{"compound": "Hf2CuAl", "space_group": "P4/mmm", "method": "r²SCAN", "density of states within about 0.2 eV of the Fermi energy [states/eV per atom]": 0.603, "Fermi velocity averaged over the Fermi surface [10⁵ m/s]": 3.912, "modulus of rigidity (Hill average) [GPa]": 51.37, "polycrystalline Young's modulus (Hill) [GPa]": 135.6, "elastic modulus C11 [GPa]": 170.9, "elastic modulus C12 [GPa]": 93.02}
{"compound": "AgCuSn2", "space_group": "P-3m1, No. 164", "method": "GGA-PBE", "heat of formation [eV/atom]": 0.0}
{"compound": "TaNbP2", "space_group": "P-6m2", "method": "r²SCAN", "remark": "doubtful", "ρ(300 K) [μΩ cm]": 22}
{"compound": "rock salt lithium chloride", "experiment": "density 2.07 g/cm³ (cubic, 298 K), a = 5.14 Å (rock-salt, 323 K, salt in PDMS foam, dry N2, partly dehydrated, in situ XRD)", "method": "GGA-PBEsol", "mass per unit volume [g/cm^3]": 2.172, "mean nearest-neighbor separation [Å]": 2.530, "a-axis length [Å]": 5.061, "mean bond length between the Cl site and its 6 nearest neighbours [Å]": 2.530}
{"compound": "trititanium aluminide (Ti3Al)", "space_group": "P6_3/mmc, No. 194", "system": "at 3 GPa", "method": "GGA-PBEsol", "volumetric strain [%]": -2.331}
{"compound": "CaCu5-type LaCu5", "method": "GGA-PBEsol", "density of states within about 0.2 eV of the Fermi energy [states/eV per atom]": 0.676, "modulus of rigidity (Hill average) [GPa]": 35.11, "polycrystalline Young's modulus (Hill) [GPa]": 95.39, "elastic modulus C11 [GPa]": 156.5, "elastic modulus C12 [GPa]": 83.45, "elastic modulus C13 [GPa]": 91.16}
{"compound": "NiAs-type PtPb", "experiment": "volume 21.49 Å³/atom (diffraction)", "method": "PET-OMAD-S (machine-learned potential)", "cell volume per atom [A^3/atom]": 22}
{"compound": "cubic disilver oxide", "space_group": "Pn-3m, No. 224", "system": "at 3 GPa", "method": "GGA-PBEsol", "lowest zone-center optical phonon frequency (negative if imaginary) [cm⁻¹]": 43.24}
{"compound": "thallium bismuth diselenide (TlBiSe2)", "space_group": "R-3m, No. 166", "system": "on the lattice of TlBiS2", "method": "r²SCAN", "remark": "doubtful: the gap is so narrow that the bands may be crossed or inverted", "calculated smallest direct gap [eV]": 0.165}
{"compound": "B4P3N", "space_group": "Cm, No. 8", "method": "r2SCAN+rVV10", "remark": "doubtful: it includes the strain energy of another functional's geometry", "heat of formation [eV/atom]": -0.3}
{"compound": "Ta3VC4", "space_group": "Cmmm, No. 65", "method": "SevenNet-l3i5 (machine-learned potential)", "cell volume per atom [A^3/atom]": 11}
{"compound": "ordered Ga0.5Al0.5P", "space_group": "P3m1, No. 156", "system": "+2% uniaxial strain along [0001]", "method": "GFN1-xTB (tight binding)", "cell volume per atom [A^3/atom]": 22}
{"compound": "AuPd2Sn", "space_group": "P-6m2, No. 187", "method": "MACE-MPA-0 (machine-learned potential)", "lowest zone-center optical phonon frequency (negative if imaginary) [cm⁻¹]": 63.35}
{"compound": "TaNbC", "space_group": "P3m1, No. 156", "system": "1 + 1 superlattice", "method": "r²SCAN", "B_0 [GPa]": 253}
{"compound": "ordered TaGe0.5Si1.5", "space_group": "P4mm, No. 99", "method": "GGA-PBEsol", "cell volume per atom [A^3/atom]": 15}
{"compound": "NaMgAs", "space_group": "P4/nmm", "method": "PET-OMAD-S (machine-learned potential)", "modulus of rigidity (Hill average) [GPa]": 18.66, "polycrystalline Young's modulus (Hill) [GPa]": 46.92, "elastic modulus C11 [GPa]": 71.82, "elastic modulus C12 [GPa]": 8.29, "elastic modulus C13 [GPa]": 17.48, "elastic modulus C33 [GPa]": 59.94}
{"compound": "BaMg2Sb2", "space_group": "P-3m1, No. 164", "method": "HSE", "calculated bandgap energy [eV]": 1.4}
{"compound": "rubidium silver bismuth chloride (Rb2AgBiCl6)", "space_group": "Fm-3m, No. 225", "method": "r²SCAN", "conduction-band effective mass [m_0]": 0.38}
{"compound": "Sr2Bi", "space_group": "I4/mmm, No. 139", "method": "GGA-PBEsol", "heat of formation [eV/atom]": -0.8}
{"compound": "metallic silver (Ag)", "space_group": "Fm-3m, No. 225", "system": "-2% biaxial strain in the (001) plane", "experiment": "unstrained Ag (Fm-3m): plasma energy 9.1 eV (Drude model parameter), plasma energy 9.02 eV (Drude fit to optical data), plasma energy 9.17 eV (Drude fit to measured dielectric function)", "method": "GGA-PBEsol", "density of states within about 0.2 eV of the Fermi energy [states/eV per atom]": 0.261, "Fermi velocity averaged over the Fermi surface [10⁵ m/s]": 14.20, "Drude ħω_p (rms average over x, y and z) [eV]": 9.251, "in-plane Drude plasma frequency [eV]": 9.246, "intraband plasma frequency ω_p (E ∥ c) [eV]": 9.260, "direction-averaged ρλ [10⁻¹⁶ Ω m²]": 8.323}
{"compound": "HfRuNiSi2", "space_group": "I-4m2, No. 119", "method": "GGA-PBEsol", "remark": "without LO-TO splitting", "highest Γ-point phonon frequency [cm⁻¹]": 546}
{"compound": "rock salt burnt lime", "space_group": "Fm-3m, No. 225", "system": "at 10 GPa", "experiment": "CaO (Fm-3m) at ambient pressure: volume 13.91 Å³/atom (diffraction)", "method": "PBE+D3(BJ)", "cell volume per atom [A^3/atom]": 13}
{"compound": "layered lithium cobalt dioxide", "space_group": "R-3m, No. 166", "system": "+0.75% biaxial strain in the (0001) plane", "experiment": "unstrained LiCoO2 (R-3m): volume 8.06 Å³/atom (diffraction)", "method": "RPBE", "cell volume per atom [A^3/atom]": 9}
{"compound": "hcp rhenium", "system": "+1.2% biaxial strain in the (0001) plane", "method": "EAM (force field)", "elastic strain energy [meV atom⁻¹]": 9.715, "average in-plane stress (σ_xx + σ_yy)/2 (tensile > 0) [GPa]": 8.695}
{"compound": "WC-type molybdenum monophosphide", "experiment": "density 7.5 g/cm³, a = 3.23 Å (hP2)", "method": "GGA-PBEsol", "mass per unit volume [g/cm^3]": 7.447, "mean nearest-neighbor separation [Å]": 2.439, "a-axis length [Å]": 3.208, "c-axis length [Å]": 3.175, "mean bond length between the P site and its 6 nearest neighbours [Å]": 2.439}
{"compound": "NaYSe2", "space_group": "R-3m, No. 166", "method": "GGA-PBEsol", "calculated bandgap energy [eV]": 1.7}
{"compound": "calcite calcium carbonate", "space_group": "R-3c, No. 167", "system": "+1.6% biaxial strain in the (0001) plane", "experiment": "unstrained CaCO3 (R-3c): volume 12.27 Å³/atom (diffraction)", "method": "PW91", "cell volume per atom [A^3/atom]": 13}
{"compound": "CuAu-ordered Ga0.5Al0.5As", "system": "+2.4% biaxial strain in the (110) plane", "method": "GGA-PBEsol", "a-axis length [Å]": 4.025, "c-axis length [Å]": 5.817, "mass per unit volume [g/cm^3]": 4.348, "mean nearest-neighbor separation [Å]": 2.481, "shortest bond length from As to its first coordination sphere [Å]": 2.480, "maximum first-shell bond length around arsenic [Å]": 2.487}
{"compound": "SnSi3", "space_group": "P3m1", "method": "r2SCAN+SOC", "remark": "doubtful: it includes the strain energy of another functional's geometry", "heat of formation [eV/atom]": 0.2}
{"compound": "LiAuSn", "space_group": "P63/mmc", "experiment": "volume 19.01 Å³/atom (diffraction)", "method": "r²SCAN", "cell volume per atom [A^3/atom]": 19}
{"compound": "RuAgCu2", "space_group": "P3m1, No. 156", "method": "r²SCAN", "density of states within about 0.2 eV of the Fermi energy [states/eV per atom]": 0.752, "Fermi velocity averaged over the Fermi surface [10⁵ m/s]": 4.482, "Drude ħω_p (rms average over x, y and z) [eV]": 6.305, "in-plane Drude plasma frequency [eV]": 6.847, "intraband plasma frequency ω_p (E ∥ c) [eV]": 5.051, "direction-averaged ρλ [10⁻¹⁶ Ω m²]": 7.357}
{"compound": "cubic antiperovskite Ca3NSb", "system": "+3.6% uniaxial strain along [001], other dimensions held", "method": "GGA-PBEsol", "elastic strain energy [meV atom⁻¹]": 10.71, "σ (uniaxial, tension positive) [GPa]": 4.144}